Simulation summary

orthorhombic Tl₂HgO₂ [C222₁, #20] by r²SCAN+rVV10 → density 9.93 g/cc, cohesive energy Ec 2.85 eV atom⁻¹
cubic LiClO₄ [F4̄3m, #216] by r2SCAN meta-GGA → volume per atom 19.5 Å³ per atom [experimental value: LiClO4 (Pnma): volume = 12.05 Å³/atom (diffraction)]
tetragonal Mn₂Co₃NiSi₂ [P4̄m2, #115] by r2SCAN meta-GGA → volume per atom 11.1 Å³ per atom
Mn2CoH7 [Imm2] by r2SCAN meta-GGA → formation energy -0.04 eV atom⁻¹
orthorhombic Hf₂(CN₂)N₂ [Immm, #71] by r2SCAN meta-GGA → bulk modulus K 145 GPa
trigonal Cs₂TeF₆ [P3m1, #156] by r2SCAN meta-GGA → calculated energy band gap 4.84 eV
trigonal SrMg₂N₂ [P3̄m1, #164] by r2SCAN meta-GGA → volume per atom 14.3 Å³ per atom
monoclinic Ca₂P₂Se₆ [P2₁/c, #14] by HSE06 hybrid DFT → calculated direct band gap 3.19 eV
tetragonal PbLa₂S₄ [I4̄2d, #122] by r²SCAN+rVV10 → magnetic moment 0.00 Bohr magnetons per atom
LiAlB4 [Immm] by DFT (PBE) → magnetic moment 0.00 Bohr magnetons per atom
tetragonal NaAlS₂ [P4₃2₁2, #96] by r2SCAN meta-GGA → density 2.13 g/cc, formation energy with respect to competing phases 23 meV/atom, cohesive energy Ec 4.04 eV atom⁻¹
trigonal RbNi₂AlO₆ [P3̄1m, #162], spin polarisation off by r²SCAN+rVV10 → formation energy -1.78 eV atom⁻¹